Simulation summary

When bulk HfO2 (phase not stated) is measured, the smallest direct gap is 5.9 eV. With HSE06, we obtain for a (100) slab of orthorhombic hafnium oxide [Pmn2₁] (thickness t = 3.4 Å) a computed smallest direct gap of 5.684 eV. With HISS, we obtain for a (11-20) slab of hexagonal AsBeLi [P6₃mc] (thickness t = 9.6 Å) a computed smallest direct gap of 1.720 eV. With GGA-PBEsol, we obtain for a (11-20) slab of hexagonal AuBiSr [P6₃mc] (thickness t = 4.8 Å) a computed smallest direct gap of 0.702 eV. Calculations on orthorhombic InSbSe₅Sn₂ [Cmc2₁] with HSE06 yield a computed smallest direct gap of 1.414 eV. With GGA-PBEsol, we obtain for a (110) slab of cubic AlCl₆Fr₂Na [Fm-3m] (thickness t = 14.6 Å) a computed smallest direct gap of 3.688 eV. With HISS+SOC, we obtain for the (010) surface of SrAgBiSe3 [P21/m] (10.4 Å film) a computed smallest direct gap of 1.904 eV. With r²SCAN+rVV10, we obtain for a (100) slab of tetragonal BeS₄Zn₃ [I-42m] (thickness t = 5.2 Å) a computed smallest direct gap of 1.199 eV. Calculations on a (100) slab of tetragonal KLiTe₂Zn [I-4m2] (thickness t = 13.0 Å) with r²SCAN+D3(BJ)-ATM yield a computed smallest direct gap of 1.765 eV. Calculations on trigonal Al₅N₆Sc [P31m] with HISS yield a computed smallest direct gap of 5.949 eV. With HSE06, we obtain for a (11-20) slab of trigonal Ag₂CaS₂ [P-3m1] (thickness t = 8.3 Å) a computed smallest direct gap of 1.933 eV. Calculations on a (11-20) slab of trigonal CdMgSSe [P3m1] (thickness t = 4.2 Å) with GGA-PBEsol yield a computed smallest direct gap of 2.716 eV. Calculations on a sheet of monoclinic H₂INa [P2₁/m] (2 monolayers) with rev-vdW-DF2 yield a computed smallest direct gap of 4.380 eV. Calculations on the (110) surface of BaYAgSe3 [Cmcm] (4.0 Å film) with HSE12s yield a computed smallest direct gap of 1.933 eV. With HSE06, we obtain for a (10-10) slab of rhombohedral CdHgS₂ [R-3m] (thickness t = 7.1 Å) a computed smallest direct gap of 1.196 eV. Calculations on a (100) film of strontium trisulfide (ca. 13 Å thick, outermost sulfur exchanged for tellurium) with r²SCAN yield a computed smallest direct gap of 1.426 eV. Calculations on a (001) slab of cubic lead(IV) sulfide [Pa-3] (thickness t = 10.3 Å) with HSE06 yield a computed smallest direct gap of 1.739 eV. With rVV10, we obtain for a sheet of monoclinic PtS₃SeSn [Cm] (3 monolayers) a computed smallest direct gap of 1.031 eV. With HSE06, we obtain for monoclinic CaI₄Li₂ [C2/m] a computed smallest direct gap of 5.119 eV and a hole mass (harmonic mean over directions) of 0.837 m_e. With HSE06@PBE, we obtain for a sheet of monoclinic BiGe₂Sb₃Te₈ [Pm] (1-layer) a computed smallest direct gap of 0.837 eV. As measured, bulk ZnSnO3 (R-3) has an optical gap of 3.7 eV (at an unstated temperature, by optical absorption). Calculations on the (10-11) surface of ilmenite-type ZnSnO3 [R-3] (17.5 Å film) with HISS yield a computed smallest direct gap of 3.953 eV. With r²SCAN, we obtain for a (110) film of La3CuO6 (about 10 Å thick (on the ordered crystal's own axes), with Se for the outermost O) a computed smallest direct gap of 0.492 eV. With GGA-PBEsol, we obtain for a (100) slab of orthorhombic Ba₂F₆Pb [Immm] (thickness t = 8.6 Å) a computed smallest direct gap of 5.215 eV. With HISS, we obtain for orthorhombic AsS₆Sb₃ [Pmc2₁] a computed smallest direct gap of 1.767 eV. Calculations on a sheet of Hf5S7Se3 [Cm] (2 layers) with r²SCAN+D3(BJ) yield a computed smallest direct gap of 1.305 eV. With HSE06, we obtain for the (010) surface of Ba2HfOS3 [Immm] (5.0 Å film) a computed smallest direct gap of 3.736 eV. Calculations on orthorhombic CO₂Rb [Pbam] with sX-LDA yield a computed smallest direct gap of 4.587 eV. Calculations on KAl2NbO6 [C2/c] with HSE06 yield a computed smallest direct gap of 5.842 eV. Measurements on WSSe (alloy, P63/mmc) find an optical gap of 1.77 eV (1 layer, micro-photoluminescence peak). With HSE06+D3(BJ), we obtain for a sheet of WSSe [Pmma] (2 layers) a computed smallest direct gap of 2.027 eV and a hole mass (harmonic mean over directions) of 0.984 m_e. With r²SCAN, we obtain for Al3AsSb2 [P63mc] a computed smallest direct gap of 0.759 eV. Calculations on a (11-20) slab of trigonal CN₂O₂Y₂ [P-3m1] (thickness t = 9.2 Å) with HSE12 yield a computed smallest direct gap of 4.386 eV. With BLYP, we obtain for the (110) surface of Sr2OsH6 [Fm-3m] (10.7 Å film) a computed smallest direct gap of 1.528 eV. With evGW0@r²SCAN, we obtain for trigonal AlAsSSi [P3m1] a computed smallest direct gap of 3.161 eV.